Simulation summary

Crystal & Symmetry & System & Method & Remark & Result & measured \\
\hline
tetragonal YOs$_2$P$_2$ & I4/mmm & - & r²SCAN+rVV10 & - & E$_f$ -0.86 eV/atom & - \\
tetragonal Pb$_2$CrO$_4$ & I4/mmm & constrained to the Ba$_2$CrO$_4$ lattice & PBEsol+DMFT & - & largest long-lived d-shell local moment in the paramagnetic state 1.946 μB; largest instantaneous d-shell magnetic moment 2.365 μB; quasi-particle mass in units of the bare band mass 3.565 & - \\
tetragonal RbLiMgS$_2$ & I-4m2 & - & TM & - & atomic volume 22.5 A^3/atom & - \\
trigonal Mg$_2$Ga$_2$S$_2$Se$_3$ & P-3m1 & - & PET-OMat-S+D3(BJ) (machine-learned potential) & - & E$_f$ -1.01 eV/atom & - \\
tetragonal Mg$_4$Co & I4/m & - & BEEF-vdW & - & atomic volume 18.8 A^3/atom & - \\
trigonal mercuric oxide (HgO) & P3$_2$21 & (11-20) biaxial strain, ε = +4.5% & BLYP+D3(BJ) & - & atomic volume 18.1 A^3/atom & unstrained HgO (Imm2): volume 16.13 Å³/atom (diffraction) \\
tetragonal Fe$_2$CoGe & P4/mmm & - & HISS & - & net magnetic moment μ 2.00 μ_B/atom & Fe2CoGe (F-43m): saturation moment per atom 1.25 μB (polycrystal, 5 K, SQUID magnetometry at 5 T) \\
trigonal Sn$_3$Se$_4$Te$_2$ & P-3m1 & -0.8% uniaxial deformation along [11-20] & r²SCAN+D3(BJ) & without LO-TO splitting & maximum zone-center phonon frequency (no LO-TO splitting) 245 cm⁻¹ & - \\
monoclinic W$_3$TaN$_4$ & Pm & - & r2SCAN & - & average distance from the Ta site to its 4 nearest neighbors 2.069 angstrom & - \\
tetragonal CsRbK$_4$Te$_2$H$_2$ & I4/mmm & -3% uniaxial deformation along [110] & M08-SO & - & calculated minimum direct energy gap 4.653 eV & - \\
trigonal Hf$_2$Ti$_3$VN$_6$ & P-3m1 & - & PET-MAD-S 1.6 (machine-learned potential) & without LO-TO splitting & maximum zone-center phonon frequency (no LO-TO splitting) 602 cm⁻¹ & - \\
hexagonal HfNbCSb & P6$_3$mc & - & PET-OMat-S (machine-learned potential) & - & bulk elastic modulus 154 GPa & - \\
hexagonal V$_4$ZnAlN$_2$ & P-6m2 & - & r2SCAN & - & a-axis length 2.851 angstrom; length of lattice vector c 13.07 angstrom; crystal density 5.851 g cm⁻³; mean NN distance 2.165 angstrom & - \\
monoclinic CsNaGe$_2$F$_6$ & Pm & - & LDA & doubtful & harmonic mean of the directional hole effective masses 1.472 mₑ & - \\
tetragonal Ag$_5$BrI$_4$ & I4/mmm & - & PET-MAD-S 1.6 (machine-learned potential) & - & E$_f$ -0.41 eV/atom & - \\
tetragonal HfZrGe$_2$O$_8$ & I-4m2 & - & PBEsol & - & frequency of the lowest Γ-point optical mode (negative values denote imaginary frequencies) 102.0 cm⁻¹; mean clamped-ion dielectric constant 4.446; mean κ$_{lat}$ (T = 300 K) 11.33 W/(m·K); basal-plane (⊥ c) lattice thermal conductivity at room temperature 10.76 W/(m·K); κ$_L$ along the c axis at room temperature 12.48 W/(m·K); orientation-averaged phonon thermal conductivity at room temperature for isotopically pure material 11.43 W/(m·K) & - \\